Simulation summary

Within HSE06@PBE, scheelite-type barium tungsten oxide(001) surface (9.7 Å film) is found to have a calculated electronic band gap of 6.3 eV.
Within r²SCAN, K2Au3(100) surface (Immm) (7.3 Å film) is found to have a work function φ of 3.1 eV.
The neutral Ca vacancy in calcium pernitride (CaN2) (I4/mmm) (24-atom cell, N-rich) was studied in PET-MAD-S 1.6 (machine-learned potential), where its defect formation enthalpy ΔHf equals 0.7 eV.
Within r²SCAN, Zn at the Au position in Fe2Ni2AuCu (Pm) (25% Zn) is found to have a density of states N(E) averaged over approximately EF ± 0.4 eV of 0.740 states/eV per atom, a near-EF spin polarization of -61.29 %, a net μ_spin per cell of 28.79 μ_B and a largest single-site spin moment (m_max) of 3.010 μ_B.
Within GFN1-xTB (tight binding), a neutral Ge vacancy in diamond-cubic Ge (Fd-3m) (32-atom cell, from the pure elements) is found to have a defect formation enthalpy ΔHf of 1.1 eV. Measurements on Ge (Fd-3m) find a vacancy formation energy of 2 eV (quenching).
Within GGA-PBE, LaYAl2O6 (R32) is found to have a me* of 1.31 m_e.
Zr2HfTiO8 (Immm) was studied in GGA-PBEsol, where its average bond length from Hf to its 6 closest atoms equals 2.075 Å.
GaSc2N3(10-10) surface (P-3m1) (8.2 Å film) was studied in GGA-PBEsol (remark: doubtful: it includes the strain energy of another functional's geometry), where its E_surf equals 2.8 J m⁻².
The neutral Zr vacancy in MgZn2-type ZrRu2 (36-atom cell, Ru-rich) was studied in GGA-PBEsol, where its defect formation enthalpy ΔHf equals 2.9 eV.
Within GGA-PBE, Al2GaP3 (P3m1) is found to have a cell length a of 3.895 Å and a lattice parameter c of 9.528 Å.
Within LDA, a neutral Nb-on-W antisite in NbWO4 (Cmmm) (24-atom cell) is found to have a density of states N(E) averaged over approximately EF ± 0.4 eV of 0.427 states/eV per atom.
fcc zirconium(111) surface (7.7 Å film) was studied in r²SCAN, where its work function φ equals 4.4 eV. Measurements on Zr (P63/mmc) find a work function of 4.05 eV (photoelectric measurement).
Within GGA-PBEsol, SnGeSeTe(11-20) surface (R3m) (8.4 Å film) is found to have an average nearest-neighbor distance ⟨dNN⟩ of 2.679 Å, a height difference between the highest and lowest nuclei in the film of 6.448 Å and a minimum nearest-neighbour distance of 2.581 Å.
Within GGA-PBEsol, YZnPO(11-20) surface (R-3m) (7.7 Å film) is found to have an E_vac − E_VBM of 4.2 eV.
Br at the S position in TiMoS2Se2 (P-6m2) (1 in 8) was studied in PBE+D3(BJ), where its cell length a equals 3.299 Å, its lattice parameter c equals 12.31 Å, its average distance from the impurity site to the 3 nearest atoms equals 2.643 Å and its change in average atomic volume equals 2.460 %.
Within GGA-PBEsol, Si at the Al position in Ag2InAlSe4 (I-4) (1 in 4) is found to have a cell length a of 5.984 Å, a lattice parameter c of 11.52 Å, an average distance from the impurity site to the 4 nearest atoms of 2.359 Å and a change in average atomic volume of 0.463 %.
Within revPBE, IrCoGeSi(100) surface (P2_1) (18.8 Å film) (remark: doubtful: it includes the strain energy of another functional's geometry) is found to have an E_surf of 1.2 J m⁻².
Within SevenNet-l3i5 (machine-learned potential), a neutral Si vacancy in Mg2GeSiN4 (Pc) (32-atom cell, from the pure elements) is found to have a defect formation enthalpy ΔHf of 11.3 eV.
Within vdW-DF-C09, Ga at the Si position (site 1 of 5) in GeSi5C5Sn (P3m1) (1 in 20) is found to have a density of states N(E) averaged over approximately EF ± 0.4 eV of 0.091 states/eV per atom.
Within vdW-DF-cx, cubic zirconium(III) nitride is found to have a density of states N(E) averaged over approximately EF ± 0.4 eV of 0.324 states/eV per atom.
Within PBE+D3(BJ), a nanosheet of BiSbSTe2 (R3m) (2 layers) is found to have a calculated direct gap Eg,dir of 0.401 eV.
The (010) surface of Ge2N2O (Cmc21) (5.8 Å film) was studied in PBE0@PBE, where its calculated direct gap Eg,dir equals 3.667 eV.
ordered Hg0.5Zn0.5Se (P3m1) was studied in PET-OMAD-S (machine-learned potential), where its lowest zone-centre optic mode frequency (negative when imaginary) equals 31.40 cm-1.
Cs4CaPbSn2Br12 (I4/mmm) was studied in GGA-PBE, where its me* equals 0.22 m_e.
TaSiAs (P4/nmm) (under +1% of biaxial strain in the (001) plane) was studied in GGA-PBEsol, where its density of states N(E) averaged over approximately EF ± 0.4 eV equals 0.247 states/eV per atom.
A (100) film of BaMgGe (about 12 Å thick, with In for the outermost Mg) was studied in GGA-PBE, where its density of states N(E) averaged over approximately EF ± 0.2 eV equals 0.372 states/eV per atom.
Within PBEsol+D3, In2Al2PAs3(010) surface (Cm) (4.1 Å film) is found to have a calculated electronic band gap of 1.8 eV.
ilmenite CdSnO3 (R-3) was studied in LDA, where its calculated electronic band gap equals 1.2 eV. In experiments on CdSnO3 (R-3), the band gap is 3.07 eV (ilmenite).
The neutral Cd vacancy (site 2 of 2) in Cd2HgZn2S5 (R3m) (30-atom cell, from the pure elements) was studied in r2SCAN+rVV10 (remark: doubtful: it includes the strain energy of another functional's geometry), where its defect formation enthalpy ΔHf equals 4.0 eV.
In3PAsSb (Imm2) was studied in r²SCAN (remark: doubtful: the gap is so narrow that the bands may be crossed or inverted), where its calculated electronic band gap equals 0.1 eV.
Within GGA-PBEsol, cobalt monoboride (CoB) (Pnma) is found to have an enthalpy of formation of -0.5 eV per atom.
Ag3SbO4 (P-43n) was studied in revTPSS, where its density of states N(E) averaged over approximately EF ± 0.4 eV equals 0.404 states/eV per atom.